Calculated properties

At the rev-vdW-DF2 level, tetragonal Ba2ZrPbO6 (space group No. 87) (remark: doubtful) shows a hole effective mass (harmonic mean over directions) of 1.491 m₀.
At the DFT (LDA) level, monoclinic TaNbCN (space group No. 5) shows a formation energy of -1.1 eV atom⁻¹.
According to PBE+U, K3Na3NiO4 (space group P63mc) has a net magnetization of 0.2 Bohr magnetons per atom.
At the PBE+D3 level, In2NP (space group P3m1) (remark: doubtful) shows an average volume per atom of 21 Å^3/atom.
According to PET-OMat-S (machine-learned potential), cubic TiMoMn2 (space group No. 225) has a formation energy of -0.2 eV atom⁻¹.
At the hybrid DFT (HSE06) level, cubic perovskite CsCdF3 (space group Pm-3m) shows a computed bandgap energy of 5.4 eV.
According to MACE-MPA-0+D3(BJ) (machine-learned potential), trigonal lanthanum lutetium oxide (space group No. 164) has a second-order elastic constant C11 of 181.2 GPa, a second-order elastic constant C12 of 147.3 GPa, a second-order elastic constant C13 of 98.05 GPa, a second-order elastic constant C33 of 151.1 GPa and a second-order elastic constant C44 of 75.68 GPa.
At the rev-vdW-DF2 level, rhombohedral AgAuReCl6 (space group No. 146) shows a cell length a of 6.467 angstrom, a lattice constant c of 17.05 angstrom, a ρ of 5.676 g cm⁻³ and an average nearest-neighbor distance ⟨d_NN⟩ of 2.401 angstrom.
At the MEAM (force field) level, B2 PdAl (space group No. 221) (+0.5% biaxial strain in the (110) plane) shows an average volume per atom of 13 Å^3/atom.
At the GFN1-xTB (tight binding) level, orthorhombic ordered InP0.25As0.5Sb0.25 (space group No. 38) shows a minimum optical phonon frequency ω_min at the Γ point (imaginary modes negative) of -40.16 cm-1.
At the DFT (r2SCAN) level, trigonal ordered Cd0.5Zn0.5Se (space group No. 156) shows an average volume per atom of 26 Å^3/atom.
According to DFT-PBE, anatase-type tin(IV) oxide (-2% uniaxial strain along [110]) has an average volume per atom of 15 Å^3/atom. As measured, unstrained SnO2 (P42/mnm) has a volume of 11.91 Å³/atom (diffraction).
At the HSE06@PBE level, rhombohedral ordered ZnSe0.5Te0.5 (space group No. 160) (+0.5% biaxial strain in the (0001) plane) shows a computed bandgap energy of 1.4 eV. As measured, unstrained ZnSe0.5Te0.5 (alloy, F-43m) has a band gap of 2.12 eV.
According to DFT (LDA), a sheet of NiO has a net magnetization of 0.4 Bohr magnetons per atom.
At the PET-OMat-S (machine-learned potential) level, rhombohedral PbTiN2 (space group No. 166) (at 8 GPa) shows an average volume per atom of 13 Å^3/atom.
According to GFN1-xTB (tight binding), tetragonal Si2C3 (space group No. 119) (+2.4% uniaxial strain along [001], other dimensions held) has an electron band mass of 0.55 m₀.